Q: What does HSE06 give for 2H-SnS2 [P-3m1]?
A: The theoretical E_gap is 2.11 eV.
Measurements on it find a band gap of 2.21 eV (CdI2 type, single crystal, 300 K, indirect, allowed transitions, optical absorption).

Task: estimate the r2SCAN result for Mo₈ZnSb [P4mm, #99].
Answer: volume 16.0 A^3/atom

Q: What does HSE (33% exact exchange) defect energies in mass action give for GaAs doped to 10^17 cm⁻³ with zinc, grown at 475 °C in 10^−1 bar of hydrogen with the anion chemical potential a fraction 0.33 of the way from the anion-poor to the anion-rich limit, and subsequently annealed at 475 °C (remark: an upper limit)?
A: The log10(compensating charge concentration [cm^-3]) is 12.

Task: estimate the HSE06+D3 result for Na2PbHg3Cl12 [P2/m].
Answer: volume 26.9 A^3/atom

Q: What does r2SCAN give for SmPdTl [P6̄2m, #189]?
A: The volume is 22.9 A^3/atom.
As measured, it has a volume of 22.42 Å³/atom (diffraction).

Q: What does PBE give for AcPd [Fm-3m]?
A: The ΔHf is -0.78 eV/atom.

Task: estimate the PBE result for YCu [Pm3̄m, #221].
Answer: mass per unit volume 6.00 g/cm^3, ΔE vs. competing phases 19 meV/atom, E_coh per atom 4.11 eV/atom and DOS at EF 0.57 per eV per atom

Task: estimate the PBE result for ThCr2Si2-type KNi₂Se₂.
Answer: magnetic moment per atom 0.00 Bohr magnetons per atom